MgO2Zn (P-4m2)
functional: PBEsol
computed minimum direct band gap: 1.913 eV
measured: MgO2Zn (alloy, P63mc): band gap 4.5 eV (film)

rock-salt PbS, -1.5% biaxial strain in the (001) plane
functional: PBE
computed minimum direct band gap: 0.333 eV
measured: unstrained PbS (rocksalt, Fm-3m): smallest direct gap 0.41 eV (300 K)

TiWC (I-4m2)
functional: PBEsol
ρλ figure of merit for basal-plane transport: 14.49 10⁻¹⁶ Ω m²
product of resistivity and electron mean free path along the c direction: 16.54 10⁻¹⁶ Ω m²
ν_VRH: 0.297
aggregate compressional wave velocity V_P: 5.930 km/s
polycrystalline shear wave velocity: 3.184 km/s
θ_D from elastic constants: 454.5 K

NbZrRuC (P-6m2)
functional: PET-MAD-S 1.6 (machine-learned potential)
enthalpy of formation: -0.5 eV/atom

perovskite H3KMg, -1.5% uniaxial strain along [111]
functional: PET-MAD-S 1.6 (machine-learned potential)
strain energy per atom: 0.915 meV atom⁻¹
uniaxial stress (tension positive): -1.570 GPa

MoRu2Al (Fm-3m)
functional: LDA
V/N: 14 Å³/atom

wurtzite BP, at 2 GPa
functional: PBEsol
θ_D from elastic constants: 1073 K
measured: BP (sphalerite, F-43m) at ambient pressure: Debye temperature 980 K (approximate)

B2NP (P-4m2)
functional: MS2
remark: doubtful: it includes the strain energy of another functional's geometry
enthalpy of formation: -0.4 eV/atom

fluorite-type CoSi2 (Fm-3m), +1% uniaxial strain along [110]
functional: r2SCAN
V/N: 13 Å³/atom
measured: unstrained CoSi2 (Fm-3m): volume 12.87 Å³/atom (diffraction)

PdAuSnSb (P3m1)
functional: PET-MAD-S 1.6 (machine-learned potential)
remark: without LO-TO splitting
highest Γ-point phonon frequency: 189 cm-1

rock-salt CaTe
functional: HSE06@PBE
computed energy gap: 2.3 eV
measured: optical gap 4.1 eV

As2CdO6 (P-31m)
functional: LDA
computed energy gap: 2.1 eV